First-principles data

Y₁₅CoO₁₆(O₂)₈ (Cm) by hybrid DFT (HSE06) → theoretical bandgap 2.80 eV
trigonal GST-147 by hybrid DFT (HSE06) → theoretical bandgap 0.50 eV; vs experiment: GeSb4Te7 (amorphous): optical gap 0.5 eV (film, optical transmission)
SmGa (Fm3̄m), treated as non-magnetic by DFT (r2SCAN) (remark: 4f levels left out) → theoretical bandgap 0.00 eV
BiTaO4 (P-1) by hybrid DFT (HSE06) → theoretical bandgap 4.20 eV; vs experiment: band gap 2.77 eV (powder, UV-visible diffuse reflectance)
Cd₄MnTeSe₄ (I4̄) by hybrid DFT (HSE06) → theoretical bandgap 1.48 eV
NiGa15Si8Te8 (C2) by r2SCANh → theoretical bandgap 0.00 eV
magnesium metasilicate (C2/c) by hybrid DFT (HSE06) → theoretical bandgap 6.11 eV; vs experiment: MgSiO3 (enstatite, Pbca): band gap 8.8 eV (300 K, normal-incidence specular reflectance)
alpha-strontium metatantalate by G0W0 with spin-orbit coupling → theoretical bandgap 5.32 eV; vs experiment: band gap 4.4 eV (powder, diffuse-reflection absorption spectroscopy)
BaCa(O₂)₂ (P1̄) by evGW0 → theoretical bandgap 6.17 eV
Y2Te2S (Fddd) by hybrid DFT (HSE06) → theoretical bandgap 1.35 eV
barium trisulfide (P2₁2₁2) by hybrid DFT (HSE06) → theoretical bandgap 1.99 eV; vs experiment: BaS3 (P-421m): band gap 2.6 eV (film, 295 K, optical transmission)
NbSb₇F₄₀ (P1̄), start: r²SCAN by GW (G0W0 from r2SCAN) → theoretical bandgap 8.44 eV